Bi2SF4 in Cmc2_1 by r2SCAN+rVV10 → incompressibility 52 GPa
ScPd3 in P6_3/mmc by r²SCAN → shear modulus 52 GPa, elastic modulus 142 GPa
FeB-type LaSi by r2SCAN+rVV10 → atomic volume 26 Å^3/atom [experiment: volume = 25.16 Å³/atom (diffraction)]
SrAg2V4O12 in P4/nbm by r²SCAN → net spin moment 0.0 μ_B/atom
Rh2O3(II)-type In2O3 by r²SCAN → D_calc 7.47 g/cm³, decomposition energy (negative if stable) 39 meV atom⁻¹, cohesion energy 4.48 eV per atom [experiment: In2O3 (cubic, Ia-3): density = 7.117 g/cm³, cohesive energy = 2152 kJ/mol (atomization energy at 0 K)]
WCo2Rh in Cmcm, (010) surface plane by r²SCAN → surface energy per unit area 2.8 J/m²
BaLu2Se4 in Cmcm by r²SCAN → formation energy -2.2 eV per atom
2H-VSe2 by r2SCAN+rVV10 → D_calc 5.61 g/cm³, decomposition energy (negative if stable) 6 meV atom⁻¹, cohesion energy 4.30 eV per atom
Cd3ZnTe4 in P-43m, (310) surface by r²SCAN (remark: perhaps lowered by a distortion) → surface energy per unit area 0.4 J/m²
Pb2VO4 in P4_2/mbc by HSE → calculated minimum direct energy gap 2.49 eV
Th4HfGe3 in I4/mcm by GGA-PBEsol → shear modulus 28 GPa, elastic modulus 76 GPa
KGaGeSe4 in I-4 by r2SCAN+rVV10 → atomic volume 30 Å^3/atom
Mn3Sc2Te3O18 in R32 by r2SCAN+rVV10 → shear modulus 75 GPa, elastic modulus 191 GPa
La3PdGa in Cmmm by r²SCAN → atomic volume 29 Å^3/atom
Ga16TeO24F6 in P-3 by r2SCAN+rVV10 → D_calc 6.08 g/cm³, decomposition energy (negative if stable) 44 meV atom⁻¹, cohesion energy 4.78 eV per atom
Ti2NbPt6 in Immm by r²SCAN → D_calc 16.25 g/cm³, decomposition energy (negative if stable) 36 meV atom⁻¹, cohesion energy 6.40 eV per atom, electronic DOS g(E_F) 0.60 per eV per atom
HgAuTeI in Pmma, (011) surface plane by r2SCAN+rVV10 → surface energy per unit area 0.3 J/m²
Nb4Sb3Se4S4 in P-1 by r2SCAN+rVV10 (remark: the magnetic order is undecided) → maximum on-site magnetic moment 0.38 μ_B, magnetization 0.09 T, magnitude of the spin polarisation of the Fermi-level density of states 68 %, energetic preference for ferromagnetism over the lowest-lying alternative ordering 0.0 meV per magnetic atom
ZnIn2GeN4 in Pmn2_1 by DD-RSH-CAM with spin-orbit coupling → calculated energy gap 1.9 eV
CoPt3Al4 in Im-3m by r²SCAN → net spin moment 0.2 μ_B/atom
KOsF6 in R-3, (11-20) surface plane by HSE06, as a correction to r2SCAN+rVV10 → ionization energy I from DFT-HSE06 9.17 eV
LiAl2TaW2N6 in Cmc2_1 by DD-RSH-CAM with spin-orbit coupling → calculated energy gap 1.1 eV
TiTaS in P4/nmm, (001) surface plane, slab: large by learned potential, on a structure that it relaxed and DFT didn't → machine-learning force field (MLFF) adsorption energy ΔE_ads of O at a geometry relaxed only with the MLFF 1.48 eV
FeCoB8 in Fdd2 by r²SCAN → net spin moment 0.2 μ_B/atom
ordered In0.5Ga0.5N in C222 by r²SCAN → D_calc 6.61 g/cm³, decomposition energy (negative if stable) 50 meV atom⁻¹, cohesion energy 4.03 eV per atom
K5Mn2O8(O2)2 in P-1 by r²SCAN → maximum on-site magnetic moment 0.74 μ_B, magnetization 0.00 T, energetic preference for ferromagnetism over the lowest-lying alternative ordering -2 meV per magnetic atom
MgAlSbTe in Pmn21 by r2SCAN+rVV10 → incompressibility 46 GPa
MgGa2O4 in P2/c, interstitial H by derived from HSE06, and from the study of a defect (r2SCAN, against HSE06's band edges) → energy of formation of singly positively charged hydrogen with the Fermi energy at the hydrogen donor level 2.50 eV
beta-Bi2O3 by the study of doping limits (r2SCAN, against HSE06's band edges) → CBM energy minus n-type Fermi-level pinning energy 0.00 eV
LiLu2Te4 in R-3m by r2SCAN+rVV10 → formation energy -1.3 eV per atom
YUO4 in R-3m by r²SCAN → incompressibility 197 GPa
V2W3Bi in I4/mmm by r²SCAN → net spin moment 0.2 μ_B/atom